Computed values

According to hybrid DFT (HSE06), In$_{2}$TiBr$_{6}$ in I4/m, no. 87 has a calculated smallest valence-to-conduction band separation at the same k-point of 2.04 eV.
At the hybrid DFT (HSE06) level, TcClF3 in P-4c2 shows a calculated smallest valence-to-conduction band separation at the same k-point of 3.02 eV.
At the r²SCAN+U level, Ca$_{2}$TiVO$_{6}$ in P2$_{1}$/c, no. 14 shows a calculated smallest valence-to-conduction band separation at the same k-point of 0.63 eV.
At the hybrid DFT (HSE06) level, KPaO3 in Pm-3m shows a calculated smallest valence-to-conduction band separation at the same k-point of 5.36 eV.
At the hybrid DFT (HSE06) level, KBH$_{3}$ in R$\bar{3}$m, no. 166 shows a calculated smallest valence-to-conduction band separation at the same k-point of 5.55 eV.
At the hybrid DFT (HSE06) level, Cs$_{4}$BSe$_{2}$I$_{3}$ in P4/mmm, no. 123 shows a calculated smallest valence-to-conduction band separation at the same k-point of 4.12 eV.
According to HSEsol, Cs$_{2}$PdSb$_{2}$ in Cmcm, no. 63 has a calculated smallest valence-to-conduction band separation at the same k-point of 1.50 eV, a ρ of 5.36 g/cm^3 and an E$_{compound}$ − E$_{competing}$ phases of -61 meV per atom.
According to PBE0, Pb$_{3}$ZrF$_{10}$ in Pnma, no. 62 has a calculated smallest valence-to-conduction band separation at the same k-point of 7.13 eV, a calculated band gap with SOC of 6.60 eV, a ρ of 7.24 g/cm^3 and an E$_{compound}$ − E$_{competing}$ phases of -3 meV per atom.
At the hybrid DFT (HSE06) level, Cu3Au2O6 in C2 shows a calculated smallest valence-to-conduction band separation at the same k-point of 1.79 eV.
According to r²SCANh, MgSnN$_{2}$ in Pna2$_{1}$, no. 33 has a calculated smallest valence-to-conduction band separation at the same k-point of 2.26 eV, a calculated band gap with SOC of 2.26 eV, a ρ of 5.14 g/cm^3 and an E$_{compound}$ − E$_{competing}$ phases of -103 meV per atom. In the lab, MgSnN2 (alloy, Fm-3m) shows a band gap of 2.3 eV.
According to hybrid DFT (HSE06), Ba$_{2}$ScHO$_{3}$ in I4mm, no. 107 has a calculated smallest valence-to-conduction band separation at the same k-point of 5.12 eV.
At the B3LYP level, rock-salt RbF shows a calculated smallest valence-to-conduction band separation at the same k-point of 7.74 eV and a ρ of 3.68 g/cm^3. In experiments on RbF (Fm-3m), the band gap is 10.3 eV (rock salt, mostly low-temperature values) and the density is 3.8665 g/cm³ (NaCl structure).
According to DFT (r2SCAN), Rb$_{3}$SbO$_{4}$ in I$\bar{4}$2m, no. 121 has a calculated smallest valence-to-conduction band separation at the same k-point of 3.31 eV.
At the hybrid DFT (HSE06) level, Ba$_{4}$Zr$_{5}$O$_{14}$ in Cmmm, no. 65 shows a calculated smallest valence-to-conduction band separation at the same k-point of 4.79 eV.
At the hybrid DFT (HSE06) level, SrHg2F6 in Immm shows a calculated smallest valence-to-conduction band separation at the same k-point of 3.96 eV.
At the hybrid DFT (HSE06) level, Gd$_{2}$Ti$_{2}$O$_{7}$ pyrochlore shows a calculated smallest valence-to-conduction band separation at the same k-point of 4.54 eV and a ρ of 6.62 g/cm^3. Experimentally, it has a band gap of 3.5 eV (cubic pyrochlore) and a density of 6660 kg/m³.